| Compound | Space group | Case | Functional | Result | measured |
|---|---|---|---|---|---|
| γ-dimagnesium silicate | - | +1.5% strain applied along the [111] axis | GGA-PBEsol | volume 9.5 Å³/atom | unstrained Mg2SiO4 (Fd-3m): volume = 9.36 Å³/atom (diffraction) |
| SrNi2P2 | I4/mmm, #139 | - | SevenNet-0 (machine-learned potential) | bulk modulus 68 GPa | - |